Crystal  Space group  Case  observed  Method  Remark  Calculated VBM–CBM gap [eV]
PtSnS2Se2  -  freestanding sheet  -  HSE06  doubtful: the k-points may have missed a band edge, or a crossing of bands  1.59
copper scandium oxide  R-3m, rhombohedral  cell parameters taken from CuInO2  unstrained CuScO2 (3-layer polytype, R-3m): optical gap = 3.88 eV (powder, UV-vis absorption spectra)  HSE03+SOC  -  3.43
CsCl-type PdMg  Pm-3m, cubic  uniaxial [001] strain of +1%  -  r²SCAN  -  0.00
Cr7W6  R-3m, rhombohedral  -  -  GGA-PBE  -  0.00
ordered In0.5Ga0.5S0.5Se0.5  R3m, rhombohedral  -  -  r2SCAN+rVV10  -  1.27
WNbGeSi3  Amm2, orthorhombic  -  -  LDA  -  0.00
AlAgSSe  R3m, rhombohedral  -  -  HSE06  -  0.47
ZrMoPt4Si6  Pm  -1.5% uniaxial strain along [001]  -  WC  -  0.00
ordered In0.25Ga0.25Al0.5N  Pmm2, orthorhombic  -  -  HSE06@PBE  -  2.97
ordered Sn0.25Ge0.5Si0.25O2  P2/m, monoclinic  under biaxial strain of -0.5% in the (001) plane  -  HSE06@PBE  -  3.67
HfTiNi2Si4  Pm  +2% uniaxial strain along [100], other dimensions held  -  GGA-PBE  -  0.00
WTa5N3  Cm, monoclinic  under biaxial strain of -3% in the (100) plane, other dimensions fixed  -  SCAN  -  0.00
Zr3S2Se4  P-3m1, trigonal  cell parameters taken from Sn3S2Se4  -  rev-vdW-DF2  -  0.41
yavapaiite-type SnBaP2O8  -  uniaxially strained by +2.4% along [001], zero transverse strain  unstrained SnBaP2O8 (C2/m): optical gap = 3.65 eV (UV absorption edge, UV-Vis absorption)  HSE06@PBE  -  5.75
θ-Al2O3  C2/m  -  band gap = 7.4 eV (θ)  GLLB-SC  -  8.03
Sc2In3Al3N8  Cmm2  +2.25% shear strain between [100] and [001]  -  GGA-PBE  -  1.55